Calculated properties

WAs2 in C2/m, #12, (100) surface, thickness t = 16.0 Å / PBE / surface formation energy 1.11 J/m2
InBi in P63/mmc, #194, (10-10) surface, thickness t = 7.2 Å / LDA (remark: doubtful: it includes the strain energy of another functional's geometry) / surface formation energy 0.30 J/m2
RbKAl2F8 in Cmmm, #65 / PBEsol (remark: doubtful: the cell and its end members may not have kept one structure) / ΔE_mix vs. P4/mbm KAlF4 and P4/mbm RbAlF4 1.085 meV/atom
Ge2Si3 in Cm, #8, neutral Ge monovacancy (V(Ge)) (next to 4 Ge), in the silicon-rich limit, using a cell of 30 atoms / PBE (remark: doubtful: it includes the strain energy of another functional's geometry) / ΔEf 2.35 eV
Li3PSeS3 in Cm / LDA / transverse sound velocity vt of the polycrystalline aggregate 2.220 km s⁻¹ / Debye temperature from elastic wave velocities 278.4 K
Mg6CuSb in Amm2, #38 / PBEsol / mean density of states in a window of roughly ±0.4 eV centred on EF 0.350 states/eV per atom
HfSeTe, nanosheet / SCAN / theoretical ε(lowest unoccupied) − ε(highest occupied) 0.000 eV
CsK3I2Br2 in I4/mmm, #139 / vdW-DF / isotropic shear modulus μ (Hill approximation) 7.71 GPa / VRH-averaged elastic modulus E 19.95 GPa / elastic tensor component C11 36.72 GPa / elastic tensor component C12 5.45 GPa / elastic tensor component C13 5.76 GPa / elastic tensor component C33 38.17 GPa
SiSSe in P3m1, #156, nanosheet, 2L / PBE+D3(BJ) (remark: doubtful) / E_vac − E_CBM 5.49 eV
SiGe2N4 in P21/m, (010) surface, 4.5 Å film / WC / E_vac − E_CBM 5.48 eV
Hf6NbVN8 in P2/m, #10 / PBE (remark: doubtful: it includes the strain energy of another functional's geometry) / ΔE_mix vs. R-3m Hf3VN4 and R-3m Hf3NbN4 1.962 meV/atom
TaMoS3Se in P3m1, #156, neutral Ta monovacancy (V(Ta)), 24-atom cell, chemical potentials of the pure elements / r2SCAN+D3(BJ) / ΔEf 4.28 eV
Sb2Se2Te in R3m, sheet, 3 layers / rev-vdW-DF2 / avg. NN distance rNN 2.930 Å / vertical height h between the lowest and highest atoms 26.48 Å / average layer-to-layer distance 9.744 Å
BiSbTe3 in R3m, #160, nanosheet, 3L / PBE+D3(BJ) / cleaving energy 0.47 J/m2
Cu3Sn in P63/mmc, #194 / LDA / lattice constant a 5.432 Å / cell parameter along the c axis 4.187 Å / D_calc 9.601 g/cm^3 / avg. NN distance rNN 2.574 Å / min. internuclear distance 2.539 Å [experimental value: Cu3Sn (phase not stated): density = 8.9 g/cm³ (298 K)]
NiPt in R-3m, #166 / LDA / net magnetic moment μ 0.46 μ_B/atom [experimental value: Ni0.5Pt0.5 (alloy, Fm-3m): saturation moment per atom = 0.22 μB (average moment per atom)]
Zn2InGa3Te8 in C2, #5 / PET-MAD-S 1.6 (machine-learned potential) / volume per atom 31.4 Å3/atom
In4GaAs2Sb3 in R3m, #160, (11-20) surface, thickness t = 9.0 Å / LAK / E_vac − E_VBM 4.90 eV
AlGa3Sb4 in P-43m, #215 / PBEsol / isotropic shear modulus μ (Hill approximation) 30.58 GPa / VRH-averaged elastic modulus E 76.92 GPa / ΔE_mix vs. F-43m GaSb and F-43m AlSb 3.269 meV/atom / polycrystalline Poisson's ratio ν (Hill average) 0.258 / theoretical Vickers hardness (Hv, empirical model) 4.618 GPa / longitudinal acoustic velocity (polycrystalline average) 4.235 km s⁻¹
ullmannite-type PdSbSe, neutral interstitial N (N(i)), 24-atom cell, chemical potentials of the pure elements / AM05 (remark: doubtful: it includes the strain energy of another functional's geometry) / ΔEf 2.80 eV
BC8 Si, (110) surface, slab thickness 9.4 Å, H-passivated / LDA / E_vac − E_VBM 4.66 eV
Pb3SiC2, neutral Si-on-Pb antisite (next to 1 Si) in a sheet, 24-atom cell, from the pure elements / PBEsol / ΔEf 0.90 eV
hexagonal close-packed Re, (11-20) surface, thickness t = 8.3 Å / PBEsol / mean density of states in a window of roughly ±0.2 eV centred on EF 0.775 states/eV per atom
LaCuO2, (11-20) film, about 8 Å thick, with In for the outermost La / PBE / avg. NN distance rNN 1.935 Å / vertical height h between the lowest and highest atoms 5.449 Å / distance from a substituent to the closest unsubstituted atom of the slab 2.086 Å